{"compound": "SrPtAl", "space_group": "P-62m", "method": "DFT-HSE06", "remark": "without LO-TO splitting", "highest-frequency Γ mode without LO–TO splitting [1/cm]": 311}
{"compound": "monoclinic CoY2Ge3", "space_group": "Cm", "method": "N12", "V/N [A^3/atom]": 18.2}
{"compound": "orthorhombic PdIrO4", "space_group": "Cmmm", "system": "+2.25% biaxial strain parallel to (001), zero out-of-plane strain", "method": "DFT-PBEsol", "remark": "doubtful; without LO-TO splitting", "highest-frequency Γ mode without LO–TO splitting [1/cm]": 662}
{"compound": "tetragonal CdAlIr4Sr4Si2", "space_group": "I4mm", "method": "DFT-PBEsol", "remark": "without LO-TO splitting", "highest-frequency Γ mode without LO–TO splitting [1/cm]": 386}
{"compound": "Ti3Cu2", "space_group": "I4/mmm", "method": "optPBE-vdW", "bulk elastic modulus [GPa]": 121}
{"compound": "rhombohedral AlGa3InAs5", "space_group": "R3m", "method": "B3LYP", "remark": "without LO-TO splitting", "highest-frequency Γ mode without LO–TO splitting [1/cm]": 362}
{"compound": "orthorhombic Ni3PdSi4", "space_group": "Amm2", "system": "(100) biaxial strain, ε = +1%", "method": "DFT-PBEsol", "V/N [A^3/atom]": 12.1}
{"compound": "orthorhombic ZrAl4SiO10", "space_group": "Amm2", "method": "DFT-r2SCAN", "remark": "doubtful", "conduction-band effective mass [m_e]": 2.69}
{"compound": "tetragonal InAlLa2Ba4O2", "space_group": "I4/mmm", "method": "DFT-PBEsol", "density of electronic states g(E) within roughly 0.2 eV on either side of the Fermi level [states/eV per atom]": 0.806, "G_VRH [GPa]": 23.89, "Young's modulus E in the Hill approximation [GPa]": 60.97, "C11 [GPa]": 61.09, "C12 [GPa]": 30.43, "C13 [GPa]": 36.82}
{"compound": "rhombohedral ScAl3 (scandium trialuminide)", "space_group": "R-3m", "method": "PET-OMAD-S (machine-learned potential)", "C44 [GPa]": 60.45, "isotropic Poisson ratio (VRH)": 0.199, "v_L (polycrystal) [km/s]": 7.312, "isotropic aggregate V_S [km/s]": 4.484, "Debye temperature from elastic constants [K]": 574.6, "expt.": "ScAl3 (Pm-3m): Poisson's ratio = 0.201"}
{"compound": "hexagonal CuInCa2P2", "space_group": "P-6m2", "method": "DFT-PBEsol", "bulk elastic modulus [GPa]": 57}
{"compound": "orthorhombic ordered MgS0.4Se0.6", "space_group": "Imm2", "method": "mBJ", "directional harmonic mean hole mass ⟨1/m_h*⟩⁻¹ [m_e]": 0.992}
{"compound": "tetragonal zircon BVO", "method": "r2SCAN+D3(BJ)-ATM", "ε_s": 44.9, "expt.": "BiVO4 (monoclinic scheelite): static permittivity = 68 (ceramic, at microwave frequency)"}
{"compound": "tetragonal MoNa2OF5", "space_group": "I4mm", "method": "DFT-PBEsol", "net spin moment [Bohr magnetons per atom]": 0.11}
{"compound": "rhombohedral Al3B4N7", "space_group": "R3m", "method": "PBEsol+D3(BJ)", "conduction-band effective mass [m_e]": 0.42}
{"compound": "CuHfP2", "space_group": "P4/nmm", "method": "DFT-r2SCAN", "phonon-limited in-plane resistivity ρ_ab at 300 K [μΩ-cm]": 19.06, "phonon-limited electrical resistivity ρ_c at 300 K [μΩ-cm]": 68.89, "electron-phonon coupling constant λ": 0.536, "electron mean free path at 300 K [nm]": 6.096}